Simulation summary

| Crystal | Symmetry | Case | Theory | Remark | Result | lab value |
|---|---|---|---|---|---|---|
| YNbPtZn | Pm, #6 | +1% biaxial strain in the (001) plane | DFT (PBE) | - | longest Nb bond length in the first coordination shell 3.447 Å; ε⊥ (normal to the (001) plane) -1.199 % | - |
| Cu2GaAlO4 | P-3m1, #164 | - | r2SCAN meta-GGA | doubtful | harmonic mean of the directional hole effective masses 4.034 m₀ | - |
| Ga3Al3N4As2 | Cm, #8 | - | PET-OMat-S (machine-learned potential) | - | G_VRH 57.30 GPa; Young's modulus (Voigt–Reuss–Hill average) 147.4 GPa | - |
| YNbFe4 | F-43m, #216 | - | DFT (PBEsol) | - | magnetic moment per atom 0.97 μB per atom | - |
| wurtzite AlSb | P63mc | - | DFT (PBEsol) | doubtful | static relative permittivity 12.9 | AlSb (zincblende, F-43m): static permittivity = 11 |
| TaSiC2 | P3m1, #156 | - | DFT (PBEsol) | - | formation energy 0.10 eV atom⁻¹ | - |
| Mg4SnSiO8 | P3m1 | +0.5% uniaxial strain along [0001] | HSE06@PBE | - | calculated Eg 4.71 eV | - |
| pre-perovskite PbTiO3 | - | +1.5% biaxial strain in the (001) plane, other dimensions held | DFT (PBE) | - | average nearest-neighbor distance 1.934 Å; shortest O–neighbor distance in the first coordination shell 1.786 Å; longest O bond length in the first coordination shell 1.967 Å | - |
| monoclinic Na3YCl6 | P2_1/c, #14 | - | PET-OMat-S (machine-learned potential) | - | formation energy -2.18 eV atom⁻¹ | - |
| K2Te3 | Pnma | +2.25% biaxial strain in the (001) plane | DFT (PBEsol) | - | cell volume per atom 37.0 Å^3/atom | unstrained K2Te3 (Pnma): volume = 37.70 Å³/atom (diffraction) |
| Sn2GeSiO8 | Cmm2, #35 | -1.5% uniaxial strain along [001] | PBE+D3(BJ) | - | energy difference ΔE with respect to the unstrained lattice 2.782 meV/atom; applied uniaxial stress (σ > 0 for tension) -5.702 GPa | - |
| face-centered cubic Pt | - | - | DFT-LDA | - | cell volume per atom 14.9 Å^3/atom | volume = 15.08 Å³/atom (diffraction) |
| Ga4AsN3 | Cm | - | LAK | - | density of states N(E) averaged over approximately EF ± 0.2 eV 0.049 states/eV per atom | - |
| 2H-Ag | - | - | DFT (PBEsol) | - | density of states N(E) averaged over approximately EF ± 0.2 eV 0.281 states/eV per atom; avg. Fermi velocity vF 13.29 10⁵ m/s | - |
| LaPd2 | P6/mmm, #191 | -1% biaxial strain in the (0001) plane | DFT (PBEsol) | - | ε⊥ (normal to the (0001) plane) 1.611 % | - |
| PdNi | Pmmn, #59 | spins alternating (110) planes | DFT-LDA | - | highest spin moment of any atom 0.001 μB; energy with respect to the ferromagnetically initialized state 51.80 meV per Ni atom | - |